With LDA, we obtain for a neutral V_Sn center in monoclinic PdSnSe₃ [C2/m] (30-atom cell) (remark: doubtful: the moment doesn't fit the electron count, so bands are partly filled on this k-mesh) a total spin moment ms of the cell of 0.986 μB and a largest on-site spin moment of 0.187 μB.
Calculations on a (112̄0)-oriented slab of CuO₂Br (about 9 Å thick (on the ordered crystal's own axes), with Ag for the outermost Cu) with BLYP yield an electronic density of states near the Fermi level (within about 0.2 eV) of 0.732 states/eV per atom.
Calculations on LaYNi7 [R3m] with r²SCAN+rVV10 yield a magnetization M of 0.19 μB/atom.
With r²SCAN+SOC, we obtain for a neutral Y_Rh center (site 2 of 3) in tetragonal Y₄Rh₃Bi₈ [P4̄m2] (30-atom cell) an electronic density of states near the Fermi level (within about 0.4 eV) of 0.583 states/eV per atom.
Calculations on the trigonal La₃In₂Ga(101̄0) surface [P3̄m1] (14.1 Å film) with GGA-PBEsol yield an electron work function of 3.10 eV.
Calculations on tetragonal Mn₃Al₄ [I4/mmm] with GGA-PBEsol yield an electronic density of states near the Fermi level (within about 0.4 eV) of 0.673 states/eV per atom, a spin polarization near EF of -34.58 % and a largest on-site spin moment of 0.942 μB.
Calculations on an ultrathin sheet of monoclinic Hf₃Zr₂S₈Te₂ [Cm] (2 layers) with vdW-DF-C09 yield an electron work function of 5.23 eV.
Calculations on Ag2ZnSiS4 [Pc] with HSE yield a calculated max. energy gap near EF of 2.986 eV and a calculated highest occupied to lowest unoccupied eigenvalue gap of 2.986 eV. Experiment gives it an optical gap of 3.28 eV (at an unstated temperature, by diffuse reflectance spectroscopy).
Calculations on trigonal Ta₂W₂S₃Se₅ [P3m1] with HSE yield an electronic density of states near the Fermi level (within about 0.4 eV) of 0.281 states/eV per atom.
With r²SCAN, we obtain for the (11-20) surface of Cd4S3Te [R3m] (6.3 Å film) an electron affinity (EA) of 3.89 eV.
With r²SCAN, we obtain for the rhombohedral BaRhPd₂Ga₄(112̄0) surface [R3̄m] (8.5 Å film) a surface energy γ of 0.90 J m-2.
Calculations on the tetragonal Rb₂TeCl₂Br₄(101) surface [I4/m] (12.2 Å film) with r²SCAN (remark: doubtful: the cells may differ in a second way, such as a distortion that only some of them made, so their differences needn't come from the stated change) yield a surface energy γ of 0.06 J m-2.
With GW (G₀W₀@r²SCAN), we obtain for MgC2 [P42/mnm] a calculated Eg^dir of 4.921 eV.
Calculations on a neutral C interstitial in Zr3B4 [Immm] (35-atom cell) with r²SCAN+rVV10 yield an electronic density of states near the Fermi level (within about 0.4 eV) of 0.312 states/eV per atom.
Calculations on cubic TiCoNiZn [F4̄3m] with LDA yield an electronic density of states near the Fermi level (within about 0.4 eV) of 0.758 states/eV per atom.
Calculations on rhombohedral Y₈SiAs₄S₃ [R3̄m] with GGA-PBEsol yield an electronic density of states near the Fermi level (within about 0.4 eV) of 0.243 states/eV per atom.
With r²SCAN, we obtain for a neutral Ni_Pt center (8-fold site) in trigonal Pt₂Ni₃Sn₄ [P3m1] (36-atom cell, from the pure elements) an E_form of 1.11 eV.
With BEEF-vdW, we obtain for LaTiO3 [R-3c] an electronic density of states near the Fermi level (within about 0.4 eV) of 0.536 states/eV per atom.
With HSEsol, we obtain for a C_P center (8-fold site) in monoclinic Sr₃Cd₂P₄ [C2/m] (1 in 16) a calculated max. energy gap near EF of 0.219 eV, a calculated highest occupied to lowest unoccupied eigenvalue gap of 0.219 eV, a total spin moment ms of the cell of 1 μB and a largest on-site spin moment of 0.270 μB.
Calculations on Ir substituting for Nb (5-fold site) in γ-Nb4N3 [I4/mmm] (1 in 20) with HSE (remark: doubtful: it includes the strain energy of another functional's geometry) yield a substitution energy of 3.72 eV.
With revTPSS, we obtain for Ga4NbVP2O16 [I-4] (remark: doubtful) a directionally averaged hole effective mass (harmonic mean) of 8.735 mₑ.
Calculations on a Cl_S center in stannite-type copper zinc germanium sulfide (3.12% Cl) with GGA-PBEsol (remark: doubtful: the moment doesn't fit the electron count, so bands are partly filled on this k-mesh) yield a total spin moment ms of the cell of 0.752 μB and a largest on-site spin moment of 0.135 μB.
With GGA-PBEsol, we obtain for the tetragonal Mn₂AlSi(100) surface [I4/mmm] (7.5 Å film) an electron work function of 4.63 eV.
With HSE12, we obtain for a Zr_Nb center in A15 Nb₃Au (1 in 24) an electronic density of states near the Fermi level (within about 0.4 eV) of 0.800 states/eV per atom.